Computed values

As1 Ni2 O6 Sc1 (No. 146), substitutional cadmium impurity at the scandium site, 1 in every 4 substituted by TASK (remark: doubtful: the moment doesn't fit the electron count, so bands are partly filled on this k-mesh) → cell spin magnetic moment 0.890 μ_B, largest single-site spin moment (m_max) 1.651 μ_B
Ge1 Nb3 Si2 Ti3 (No. 189), (10-10) facet, film 17.7 angstroms in thickness by rev-vdW-DF2 → calculated band gap 0.00 eV
ordered Sn1.5Si2.5Ge3C (No. 1), neutral carbon-site vacancy (next to 4 Si), vs. pure elements, 32 atoms/cell by LAK (remark: doubtful: it includes the strain energy of another functional's geometry) → formation enthalpy 0.05 eV
NiRe2O8 (P-3m1), sheet, 1 layer by vdW-DF2 (remark: doubtful) → effective mass of electrons 4.18 m_e
C1 N2 Ru1 Ta2 (No. 6) by PET-OMAD-S (machine-learned potential) → volume per atom 11.2 Å³ per atom
Ba2 O6 Sn1 Ti1 (No. 225), neutral hydrogen interstitial defect, 40-atom supercell by HLE16 → cell spin magnetic moment 0.960 μ_B, largest single-site spin moment (m_max) 0.774 μ_B
Al1 Ru4 Ti5 (No. 123) by hybrid DFT (HSE06) → near-Fermi-level density of states (DOS, window half-width ≈ 0.4 eV) 0.381 states/eV per atom
PtCu2Al (F-43m) by DFT (r2SCAN) → volume per atom 13.1 Å³ per atom
HfCuSi2 (P4/nmm), (100) surface, 7.3 Å film by r2SCAN+SOC → near-Fermi-level density of states (DOS, window half-width ≈ 0.2 eV) 0.505 states/eV per atom
platinum(III) bromide (No. 15) by DFT (r2SCAN) (remark: doubtful) → mh* (harmonic average over directions) 1.717 m_e
magnesium carbodiimide (No. 166), substitutional molybdenum impurity at the magnesium site, 1 in every 13 substituted by OFR2 → cell spin magnetic moment 2.001 μ_B, largest single-site spin moment (m_max) 1.701 μ_B
MnBiO4 (I41/amd), (110) surface, 5.1 Å film by hybrid DFT (HSE06) → net spin moment 0.33 μ_B/atom
Ag2 Au1 S4 V1 (No. 121) by OFR2 → near-Fermi-level density of states (DOS, window half-width ≈ 0.2 eV) 0.161 states/eV per atom
YWN3 (Pmc21), (010) surface, 5.9 Å film by DFT (r2SCAN) → ionisation energy 5.49 eV
Ga1 In6 Se3 Te4 (No. 8), substitutional sulfur impurity at the selenium site (site 3 of 3), 1 in every 9 substituted by MS0 (remark: doubtful: it includes the strain energy of another functional's geometry) → substitution energy 0.13 eV
CdZn3S4 (Cm), neutral S vacancy (site 1 of 4), 32-atom cell by hybrid DFT (HSE06) → calculated maximum gap around the Fermi energy 2.084 eV, calculated E_LUMO − E_HOMO 2.084 eV; vs experiment: Cd0.25Zn0.75S (alloy, P63mc): band gap = 3.2 eV (film, optical absorption)
ZrIn3 (I4/mmm), neutral H interstitial, 36-atom cell, In-rich by hybrid DFT (HSE06) (remark: doubtful: it includes the strain energy of another functional's geometry) → formation enthalpy 0.34 eV
Au6 Ba2 Ge3 (No. 157), neutral gold interstitial, vs. pure elements, 33 atoms/cell by r2SCAN+SOC → formation enthalpy -0.25 eV
Ba2MgZnGe2 (C2/m) by DFT (r2SCAN) → ΔEf -0.56 eV per atom
α-Zn3BPO7 by DFT (r2SCAN) → mean Zn–neighbor distance (4 nearest neighbors) 2.026 Å
ordered Zr2Ge0.5Si0.5 (No. 124) by PET-OMat-S (machine-learned potential) → volume per atom 19.8 Å³ per atom
tantalum disilicide (No. 153), substitutional lead impurity at the tantalum site, 1 in every 9 substituted by DFT (PBEsol) → substitution energy 6.12 eV
Pd26 Si1 Ta9 (No. 139) by r2SCAN+SOC → near-Fermi-level density of states (DOS, window half-width ≈ 0.4 eV) 0.377 states/eV per atom
Al1 Cu2 Ni1 (No. 119) by rMS-RPBEl → near-Fermi-level density of states (DOS, window half-width ≈ 0.4 eV) 0.396 states/eV per atom